Computed values

We ran PET-MAD-S 1.6 (machine-learned potential) on Hg2MgS4Zn in P3m1 and found that its volume per atom is 24 Å³ per atom.
When InTe in P-6m2 is calculated with PBE+D3(BJ), the volume per atom is 35 Å³ per atom. As measured, InTe (Fm-3m) has a volume of 29.22 Å³/atom (diffraction).
We ran DFT-LDA on Cu3Zn in P-6m2 and found that its volume per atom is 11 Å³ per atom.
We ran MACE-MPA-0+D3(BJ) (machine-learned potential) on Bi2InSbTe6 in Pm and found that its volume per atom is 32 Å³ per atom.
When CGeSi2 in P3m1 is calculated with MACE-MPA-0 (machine-learned potential) (remark: doubtful: it relaxed to a cell whose proportions differ from the given one's by over 8%), the volume per atom is 15 Å³ per atom.
When PTi in P63/mmc is calculated with PET-MAD-S 1.6 (machine-learned potential), the volume per atom is 16 Å³ per atom.
We ran MACE-MPA-0 (machine-learned potential) on AgSe in F-43m and found that its volume per atom is 28 Å³ per atom.
We ran DFT (PBEsol) on HgSSeZn in R3m and found that its volume per atom is 24 Å³ per atom.
We ran DFT (PBEsol) on AlO3Sc in R3c and found that its volume per atom is 10 Å³ per atom. When AlO3Sc (Pnma) is measured, the volume is 9.30 Å³/atom (293 K, diffraction).
We ran SevenNet-l3i5 (machine-learned potential) on MgO4Zn3 in Amm2 and found that its volume per atom is 12 Å³ per atom.
When CdMgO3Zn in Cm is calculated with DFT (PBEsol), the volume per atom is 13 Å³ per atom.
We ran PET-MAD-S 1.6 (machine-learned potential) on hcp Hf in P63/mmc and found that its volume per atom is 23 Å³ per atom. In experiments on it, the volume is 22.38 Å³/atom (diffraction).
We ran PBE+D3(BJ) on HfSe4Sn in C2/m and found that its volume per atom is 25 Å³ per atom.
When HfMoN2 in Pnnm is calculated with PET-OMAD-S (machine-learned potential), the volume per atom is 11 Å³ per atom.
We ran PBE+D3(BJ) on BiSb3Te6 in Pm and found that its volume per atom is 33 Å³ per atom.
We ran DFT (PBEsol) on Ca2O4Pb in Pbam and found that its volume per atom is 14 Å³ per atom. In the lab, it shows a volume of 13.73 Å³/atom (diffraction).
We ran DFT-LDA on AlReV2 in Fm-3m and found that its volume per atom is 13 Å³ per atom.
When As3Ga4P in P-43m is calculated with SevenNet-l3i5 (machine-learned potential), the volume per atom is 23 Å³ per atom.
We ran PET-OMAD-S (machine-learned potential) on CoNiSi2 in P21 and found that its volume per atom is 11 Å³ per atom.
We ran PET-OMAD-S (machine-learned potential) on diamond-cubic Ge in Fd-3m and found that its volume per atom is 23 Å³ per atom. Experiment gives it a volume of 22.64 Å³/atom (298 K, diffraction).
We ran r2SCAN meta-GGA on GeO8SiSn2 in Imm2 and found that its volume per atom is 10 Å³ per atom.
We ran MACE-MPA-0 (machine-learned potential) on GeMg2O6Sn in R3 and found that its volume per atom is 11 Å³ per atom.
We ran PET-OMat-S (machine-learned potential) on AuPt2 in C2/c and found that its volume per atom is 16 Å³ per atom.
When Be3S4Se2Zn3 in Cm is calculated with SevenNet-0 (machine-learned potential), the volume per atom is 18 Å³ per atom.
When In in I4/mmm is calculated with MACE-MPA-0 (machine-learned potential) (remark: doubtful), the volume per atom is 27 Å³ per atom. In the lab, it shows a volume of 26.14 Å³/atom (diffraction).
When LaBiAl2O6 in P4/mmm is calculated with r2SCAN meta-GGA, the volume per atom is 11 Å³ per atom.
When HfPtS4 in C2/m is calculated with PET-OMat-S+D3(BJ) (machine-learned potential), the volume per atom is 20 Å³ per atom.
We ran vdW-DF-cx on Cd2SSe in P3m1 and found that its volume per atom is 27 Å³ per atom.
When rock salt SSc in Fm-3m is calculated with SevenNet-0 (machine-learned potential), the volume per atom is 18 Å³ per atom. In the lab, it shows a volume of 17.23 Å³/atom (diffraction).
We ran r2SCAN meta-GGA on MnP-type NiSi and found that its volume per atom is 12 Å³ per atom. When it is measured, the volume is 12.10 Å³/atom (diffraction).
When Rh2Co4Ni in Imm2 is calculated with DFT (PBE), the volume per atom is 12 Å³ per atom.
We ran DFT (PBE) on zinc blende GeSn and found that its volume per atom is 30 Å³ per atom.